Simulation summary

Within vdW-DF3-opt2, orthorhombic InAsS [Pnma] is found to have an E_form of -0.34 eV/atom.
Within r2SCAN meta-GGA, SrMgAg5 [I-4m2] is found to have an E_form of -0.20 eV/atom.
hexagonal PtLuP [P6̄m2] was studied in r2SCAN meta-GGA, where its E_form equals -1.42 eV/atom.
NaAgTe [F-43m] (no spin) was studied in r2SCAN+rVV10, where its E_form equals -0.55 eV/atom.
Within r2SCAN+rVV10, AgMgInSe3 [I-42d] is found to have an E_form of -0.81 eV/atom.
Within r2SCAN meta-GGA, hexagonal BaLiAs [P6̄m2] is found to have an E_form of -1.14 eV/atom.
tetragonal NbSr₂O₄ [I4/mmm] was studied in r2SCAN+rVV10, where its E_form equals -3.10 eV/atom.
cubic magnesium orthogermanate [Fd3̄m] was studied in r2SCAN+rVV10, where its E_form equals -2.62 eV/atom.
Within r2SCAN+rVV10, Cs2Pd2Au [R-3m] is found to have an E_form of -0.14 eV/atom.
rhombohedral Cu₆Pt [R3̄m] was studied in r2SCAN meta-GGA, where its E_form equals -0.05 eV/atom.
Within r2SCAN+U, rhombohedral SnTi₃Y₄O₁₄ [R3̄m] is found to have an E_form of -3.49 eV/atom.
CdZn4O5 [I-4m2] was studied in r2SCAN meta-GGA, where its E_form equals -1.52 eV/atom.
Within B3LYP, triclinic Zr₈GaPb₇O₂₄ [P1] is found to have an E_form of -2.69 eV/atom.
Within r2SCAN meta-GGA, niobium tin carbide MAX phase [P6₃/mmc] is found to have an E_form of -0.49 eV/atom.
Ca2WO5 [P21/c] was studied in r2SCAN+U, where its E_form equals -2.93 eV/atom.
rhombohedral Nb₆SrAgKCl₁₈ [R3] was studied in HSE06 hybrid DFT, where its E_form equals -1.55 eV/atom.
orthorhombic NbCaO₄ [Imma] was studied in HSE06 hybrid DFT, where its E_form equals -2.63 eV/atom.
tetragonal Cu₄ErP₂ [P4₂/mnm] was studied in r2SCAN meta-GGA, where its E_form equals -0.61 eV/atom.
rhombohedral WTi₄C₅ [R3̄m] was studied in r2SCAN meta-GGA, where its E_form equals -0.80 eV/atom.
Within r2SCAN meta-GGA, tetragonal TiAg₂Cs₂S₄ [P4₂/mcm] is found to have an E_form of -1.19 eV/atom.
Within r2SCAN meta-GGA, tungsten aluminum boride MAB phase is found to have an E_form of -0.33 eV/atom.
Within r2SCAN+rVV10, tetragonal UCl₄F [I4/m] is found to have an E_form of -2.34 eV/atom.
tetragonal Hg₁₅MgCu₃₂O₆₄ [I4̄] was studied in r2SCAN+U, where its E_form equals -0.58 eV/atom.
Within r2SCAN meta-GGA, orthorhombic Sm₂BaTe₄ [Pnma] is found to have an E_form of -1.86 eV/atom.
Within r2SCAN+rVV10, trigonal La₂SbCl₂ [P3̄m1] is found to have an E_form of -2.14 eV/atom.
Within r2SCAN+rVV10, wurtzite-stannite SnHgAg₂S₄ is found to have an E_form of -0.29 eV/atom.
Within HSEsol, cubic Sc₇LaAg₈Cs₁₆Br₄₈ [Fm3̄m] is found to have an E_form of -1.71 eV/atom.
Within r2SCAN meta-GGA, triclinic Nb₄NiSr₂₃O₃₂ [P1] is found to have an E_form of -2.91 eV/atom.
Within r2SCAN meta-GGA, tetragonal GaMnGe [P4/nmm] is found to have an E_form of -0.12 eV/atom.
Within r2SCAN meta-GGA, ScAl3 [R-3m] is found to have an E_form of -0.46 eV/atom. In experiments on ScAl3 (L12 ordered cubic, Pm-3m), the formation enthalpy is -174 kJ/mol (300 K).
Within r2SCANh, Ag11CuAl12Se12S12 [P1] is found to have an E_form of -0.87 eV/atom.
tetragonal ZnMgK₂F₆ [P4/mmm] was studied in r2SCAN meta-GGA, where its E_form equals -3.21 eV/atom.